Crystal	Space group	Theory	Result	lab value
NaSb	P2$_1$/c	vdW-DF3-opt2	energy of formation -0.34 eV per atom	formation enthalpy = -66.2 kJ/mol
NaAlGe	P4/nmm	revPBE	volume 22.4 Å³ per atom	volume = 21.46 Å³/atom (diffraction)
NiAs-type PtSn	-	vdW-DF-cx	energy of formation -0.56 eV per atom	formation enthalpy = -117 kJ/mol (NiAs type, 298 K)
Ta$_4$AlC$_3$ MAX phase	-	rev-vdW-DF2	energy of formation -0.56 eV per atom	-